Calculated properties

| formula | space group | case | measured | functional | calculated band gap [eV] |
|---|---|---|---|---|---|
| CaRhP (calcium rhodium phosphide) | Pnma | - | - | BEEF-vdW | 0.0 |
| KSrPd3Au | R3m | - | - | r²SCAN | 0.0 |
| ScKOF2 | P4/mmm | - | - | HSE | 5.6 |
| KCdP (potassium cadmium phosphide) | P6_3/mmc | - | - | HSE | 1.0 |
| rubidium germanium triiodide (RbGeI3) | R3c | start: r²SCAN | - | GW (G0W0@r2SCAN) | 1.7 |
| RbTaO4H2 | P31m | - | - | GGA-PBEsol | 3.2 |
| Hg2AuNbF6 | P-31m | - | - | vdW-DF3-opt2 | 0.0 |
| LiVIrIn | F-43m | - | - | HSE | 1.0 |
| ordered Sn0.5Ge0.5I2 | Pmm2 | - | - | HSE | 1.1 |
| MgNa2SiS4 | Pc | - | - | r²SCAN | 3.9 |
| CsPb2Br5 | Cmmm | - | CsPb2Br5 (tetragonal layered, I4/mcm): optical gap 3.54 eV (powder, solid-state electronic absorption) | HSE06+D3 | 2.5 |
| rubidium tellurite (Rb2TeO3) | C2/m | - | - | r2SCAN+rVV10 | 3.9 |